First-principles data

Formula  Symmetry  System  Theory  Remark  Highest Γ-point phonon frequency [cm-1]  measured
In₇Sn₂  No. 162  -0.8% isotropic strain within the (11-20) plane  PET-OMat-S (machine-learned potential)  without LO-TO splitting  86  -
Ag₂O₆SnTe  No. 146  -  DFT (PBEsol)  without LO-TO splitting  597  -
hexagonal diamond Sn  No. 194  -1.5% biaxial (0001) strain at constant perpendicular cell length  r2SCAN meta-GGA  without LO-TO splitting  200  unstrained Sn (beta-Sn, body-centred tetragonal, I41/amd): highest zone-centre phonon = 125.1 cm⁻¹ (300 K, Raman scattering)
Ag₂Tl  No. 8  at the lattice parameters of Ag₂Al  PET-OMat-S (machine-learned potential)  without LO-TO splitting  209  -
Na₂P₂Si  No. 72  -  DFT (PBEsol)  without LO-TO splitting  498  -
CuHfSn  No. 129  -  SevenNet-l3i5 (machine-learned potential)  doubtful: it relaxed to a cell whose proportions differ from the given one's by over 8%; without LO-TO splitting  192  -
tetragonal scheelite BiO₄V  -  +2% biaxial (001) strain at constant perpendicular cell length  DFT (PBEsol)  without LO-TO splitting  789  unstrained BiO4V (monoclinic, C2/c): highest zone-centre phonon = 825 cm⁻¹ (powder, Raman spectroscopy)
Hg3BiClI2  Pm  -  DFT (PBEsol)  without LO-TO splitting  199  -
Co₂CsP₂  No. 139  under uniaxial strain of +0.8% in the [001] direction  DFT (PBEsol)  without LO-TO splitting  400  -
GeS₃Se₃Sn₂  No. 156  -  HSE06+D3(BJ)  without LO-TO splitting  360  -
omega-phase Ti  -  -  PET-MAD-S 1.6 (machine-learned potential)  without LO-TO splitting  219  -
BiInS₆Sb₂  No. 8  2 GPa  HSE06+D3(BJ)  without LO-TO splitting  319  -